Simulation summary

Formula; Space group; System; Functional; Calculated VBM–CBM gap [eV]; measured
C; Fd-3m; on the r2SCAN structure; QSGW; 6.23; band gap = 5.4 eV (diamond, 298 K)
GaInO3 II; -; -; revTPSS; 1.52; GaInO3 (β-Ga2O3 type, C2/m): band gap = 3.3 eV (approximate)
spinel tin nitride; Fd-3m; on the r2SCAN structure; HISS; 2.43; band gap = 1.6 eV (γ, spinel, direct, approximate)
ZnNa2Ge2Se6; I4/mcm; -; revPBE+D3; 1.11; ZnNa2Ge2Se6 (tetragonal): band gap = 2.36 eV
ZrSeS; P3m1; on the r2SCAN+rVV10 structure; G0W0 from PBE; 1.50; ZrSeS (P-3m1): band gap = 1.46 eV (single crystal, n-type, approximate)
ordered GaSn0.5Ge0.5S3; Fdd2; on the r2SCAN+rVV10 structure; G0W0 from r²SCAN, plus r²SCAN's shift by spin-orbit coupling; 2.56; -
CsBa2SnS4Cl; P21/c; on the r2SCAN+rVV10 structure; CAM-B3LYP; 6.56; CsBa2SnS4Cl (α, monoclinic): band gap = 2.6 eV
Li2WO3(TeO3); P21/c; on the r2SCAN structure; QSGW; 6.71; -
1T-titanium disulfide; -; -; rev-vdW-DF2; 0.00; band gap = 0.2 eV (approximate, degenerate semiconductor)
demicheleite-(Cl) (bismuth sulfochloride); -; on the r2SCAN+rVV10 structure; QSGW; 3.23; band gap = 1.89 eV (experimental value quoted from Springer Materials)
double perovskite barium magnesium tungstate; Fm-3m; -; HSE06+D3; 4.46; -
marcasite FeTe2; Pnnm; -; HSE06, corrected for spin-orbit coupling; 1.28; band gap = 0.35 eV (electrical transport)
PbCl2-type thorium disulfide; -; -; PBE0; 2.46; -
rock salt samarium monosulfide; -; 4f electrons in the valence; r2SCAN meta-GGA; 0.00; band gap = 0.2 eV (4f-5d transition, approximate)
Mg7Si4O16H2; C2; -; DFT (PBE); 4.30; -
demicheleite-(Br) (bismuth sulfobromide); -; on the r2SCAN+rVV10 structure; evGW0; 3.00; optical gap = 1.96 eV (optical absorption)